| Crystal | Symmetry | Case | Theory | Remark | Net moment [μB/atom] | experiment |
|---|---|---|---|---|---|---|
| AlCo2Ti | P4/mmm | - | DFT (PBEsol) | - | 0.19 | AlCo2Ti (L2_1, Fm-3m): saturation moment per atom 0.175 μB |
| Cu2Sb-type AlMnGe | - | - | BLYP | - | 0.59 | saturation moment per atom 0.567 μB (Cu2Sb type, spontaneous moment) |
| FeCoB2 | Pmn21 | - | DFT (PBE) | - | 0.28 | - |
| MnCuCdAl | P4mm | - | DFT (PBEsol) | - | 0.65 | - |
| MnBi2Te4 | - | sheet | PBE+rVV10L+U | - | 0.71 | - |
| ordered VS0.5Se0.5Te | P3m1 | - | PBE+D3(BJ) | - | 0.26 | - |
| infinite-layer FeCaO2 | P4/mmm | - | r2SCAN meta-GGA | - | 0.86 | - |
| Mn2Ni2SeSTe2 | P3m1 | 1 + 1 superlattice | DFT (PBE) | doubtful | 0.79 | - |
| NiPdCo | P3m1 | - | WC | - | 0.90 | - |
| CsVBr3 | P63/mmc | - | r2SCAN meta-GGA | not the ground state | 0.60 | - |
| CoO2 | - | sheet, two layers, parallel, O over Co | r2SCAN+D3(BJ) | - | 0.33 | - |
| FeCo2Si | Fm-3m | - | DFT (PBE) | - | 1.35 | saturation moment per atom 1.5 μB (Heusler L2_1, low temperature magnetometry) |